Computed values

Crystal  Symmetry  Theory  Volume per atom [Å³/atom]  expt.
potassium pentafluoroaluminate  No. 123  PET-MAD-S 1.6+D3(BJ) (machine-learned potential)  15.7  volume = 16.45 Å³/atom (diffraction)